GGA-PBE gives CaSc2CO2 in I4/mmm a bulk modulus B_0 of 115 GPa.
GGA-PBEsol predicts that In2AlBP4 in Cm has a bulk modulus B_0 of 82 GPa.
Stillinger-Weber (force field) predicts that CdHg3S4 in P-43m has a bulk modulus B_0 of 67 GPa.
PET-MAD-S 1.6 (machine-learned potential) gives MoGeSi in Fdd2 a bulk modulus B_0 of 171 GPa.
PET-OMat-S (machine-learned potential) predicts that FeCoB2 in Pmn21 has a bulk modulus B_0 of 275 GPa.
PET-MAD-S 1.6 (machine-learned potential) gives PdAu2Cu3Sn6 in R3 a bulk modulus B_0 of 85 GPa.
PET-OMat-S (machine-learned potential) gives MgZn3Se4 in Pm-3m a bulk modulus B_0 of 72 GPa.
SevenNet-0 (machine-learned potential) gives Ti3Co4Al5 in Pm a bulk modulus B_0 of 138 GPa.
EAM (force field) gives FeCo2Pt in Pmmm a bulk modulus B_0 of 179 GPa.
GGA-PBEsol gives Cu4ICl3 in P-43m a bulk modulus B_0 of 57 GPa.
GFN1-xTB (tight binding) predicts that Cu6Br2FI3 in P31m has a bulk modulus B_0 of 48 GPa.
PET-OMat-S (machine-learned potential) predicts that Sn2Si3Ge5 in Imm2 has a bulk modulus B_0 of 58 GPa.
BLYP predicts that Sn2SiGeO8 in Pmmm has a bulk modulus B_0 of 157 GPa.
GGA-PBEsol gives MgCd3S2Se2 in Cm a bulk modulus B_0 of 56 GPa.
MACE-MPA-0 (machine-learned potential) predicts that LaZn3O4 in P-43m has a bulk modulus B_0 of 100 GPa.
GGA-PBE predicts that diamond (C) has a bulk modulus B_0 of 432 GPa. Experimentally, it has a bulk modulus of 440 GPa (diamond).
PET-OMat-S+D3(BJ) (machine-learned potential) predicts that In2SeS in Pmn21 (remark: doubtful: it relaxed to a cell whose proportions differ from the given one's by over 8%) has a bulk modulus B_0 of 32 GPa.
EAM (force field) predicts that Co2PtPd in Pmmm has a bulk modulus B_0 of 222 GPa.
Stillinger-Weber (force field) predicts that Cd2STe in P-4m2 has a bulk modulus B_0 of 49 GPa.
MACE-MPA-0 (machine-learned potential) gives YLaGe2O7 in C2 a bulk modulus B_0 of 105 GPa.
PET-OMAD-S+D3(BJ) (machine-learned potential) predicts that Al5P3As2 in R3m has a bulk modulus B_0 of 81 GPa.
MACE-MPA-0+D3(BJ) (machine-learned potential) gives ZrV2O6H2 in P-3m1 (remark: doubtful: it relaxed to a cell whose proportions differ from the given one's by over 8%) a bulk modulus B_0 of 43 GPa.
r²SCAN predicts that AlB2-type HfB2 in P6/mmm has a bulk modulus B_0 of 262 GPa. Experiment gives HfB2 (P6/mmm) a bulk modulus of 282 GPa (powder, radial X-ray diffraction under pressure).
SevenNet-l3i5 (machine-learned potential) gives InGa2Al2As5 in Cm a bulk modulus B_0 of 59 GPa.